Calculated properties

Within GGA-PBE, MnO6Sr2Ti (space group No. 225) (remark: not the ground state) is found to have a net magnetic moment of 0.30 μB per atom.
Co2Ni2RuSi10 (space group No. 107) (at 8 GPa) was studied in GFN1-xTB (tight binding), where its volume equals 13.8 Å³ per atom.
Within GGA-PBEsol, Ge2RuSc (space group No. 225) is found to have a formation energy of -0.47 eV per atom.
Within rSCAN, Ti2HfMoC4 (space group C2/m) (-2.4% uniaxial strain along [010]) is found to have a density of states within about 0.2 eV of the Fermi level of 0.323 states/eV per atom.
C2SiTi (space group No. 156) (+3% biaxial (0001) strain at constant perpendicular cell length) was studied in GGA-PBEsol, where its mean electron effective mass equals 0.87 electron masses.
Within MACE-MPA-0 (machine-learned potential), InNaO (space group No. 123) is found to have a volume of 16.7 Å³ per atom.
Within GGA-PBE, N3Ta2V (space group No. 187) is found to have a volume of 10.3 Å³ per atom.
Within GGA-PBEsol, CoGa2Mn (space group No. 139) (-0.75% uniaxial deformation along [001]) is found to have a volume of 12.4 Å³ per atom. In the lab, unstrained CoGa2Mn (Fm-3m) shows a volume of 12.47 Å³/atom (diffraction).
MoS4Se4W3 (space group No. 156) (ε_biax = -1% in the (0001) plane) was studied in PBE+D3(BJ), where its theoretical band gap equals 0.75 eV.
HfZrGeO6 (space group P3m1) was studied in GGA-PBEsol, where its theoretical smallest direct gap equals 2.266 eV.
Within PET-OMAD-S (machine-learned potential), GaAl2NAs2 (space group P3m1) is found to have a formation energy of -0.37 eV per atom.
Within GGA-PBE, LiNbS2 (space group P-6m2) is found to have a volume of 16.4 Å³ per atom. Measurements on LiNbS2 (P63/mmc) find a volume of 15.49 Å³/atom (diffraction).
Within vdW-DF-cx, elpasolite CLLC (shear strain of +1.5% between the [001] and [110] directions) is found to have an energy relative to the unstrained cell of 0.240 meV/atom and a shear stress of 0.169 GPa.
Na2O4PbZn (space group No. 20) was studied in GGA-PBEsol, where its density equals 5.069 g/cm³, its mean distance to the nearest neighbour equals 2.050 Å, its lattice constant a equals 8.047 Å, its lattice constant b equals 8.241 Å, its lattice constant c equals 7.558 Å and its mean distance from the Pb site to its 4 nearest neighbours equals 2.082 Å.
Within DFT-LDA, MnNiAg2 (space group P4/mmm) (on the lattice of MnNiZn2) (remark: doubtful) is found to have a spin polarisation near the Fermi level of 8.35 %.
Within SevenNet-l3i5 (machine-learned potential), FeIr3 (space group Pm-3m) is found to have a volume of 13.8 Å³ per atom.